DFT results

SevenNet-l3i5 (machine-learned potential) predicts that Fe2Ru4InGa in #123 has a volume of 14.4 Å³ per atom.
MS-PBEl gives BaRh2B2 in #139 a volume of 17.5 Å³ per atom. Experiment gives BaRh2B2 (I4/mmm) a volume of 17.24 Å³/atom (diffraction).
PBEsol gives NbNi2Fe in #123 a volume of 12.4 Å³ per atom.
MACE-MPA-0 (machine-learned potential) predicts that In6NSb2PAs2 in Cm (+2.4% biaxial strain in the (001) plane) has a volume of 28.9 Å³ per atom.
HSE06 predicts that CoPd5Si3 in #119 has a volume of 14.5 Å³ per atom.
r2SCAN gives TaPt6Pb in #65 (Cmmm order) a volume of 16.4 Å³ per atom.
PBEsol gives Rh4NiCu5 in #156 (+0.5% biaxial strain in the (0001) plane) a volume of 12.4 Å³ per atom.
HSE06 predicts that Hf2ZrTaW4Si4 in #38 has a volume of 15.9 Å³ per atom.
r2SCAN+rVV10+SOC predicts that Mg4Pt2PdAu in #166 has a volume of 15.8 Å³ per atom.
r2SCAN+D3(BJ) gives C6N6S3 in #11 a volume of 16.4 Å³ per atom. Experiment gives C6N6S3 (Pbca) a volume of 18.88 Å³/atom (diffraction).
rev-vdW-DF2 gives HfZrS3Te in #156 a volume of 24.2 Å³ per atom.
r2SCAN predicts that LiHfCoGe in #216 has a volume of 13.4 Å³ per atom.